Simulation summary

hexagonal NaMoSbO₆ (P6₃) by r²SCAN+U => volume 14.7 Å³ per atom
orthorhombic CsZn₂AlS₄ (cesium zinc aluminum sulfide) (Ima2), no spin by r²SCAN+rVV10 => volume 27.8 Å³ per atom
trigonal KCo₃O₆ (potassium cobalt oxide) (P-31m) by r²SCAN+U => volume 13.0 Å³ per atom
hexagonal Na₂ThH₆ (sodium thorium hydride) (P-62m) by r²SCAN => volume 12.0 Å³ per atom
cubic intermetallic Ba₄Bi₃ (I-43d) by GGA-PBE => volume 43.8 Å³ per atom; vs experiment: volume = 41.94 Å³/atom (diffraction)
InAlS3 (C2/m) by r²SCAN => volume 21.7 Å³ per atom
trigonal K₅Na(IO₃)₆ (P3), no spin by r²SCAN => volume 17.6 Å³ per atom
rhombohedral Gd₃YO₆ (gadolinium yttrium oxide) (R-3) by r²SCAN => volume 15.6 Å³ per atom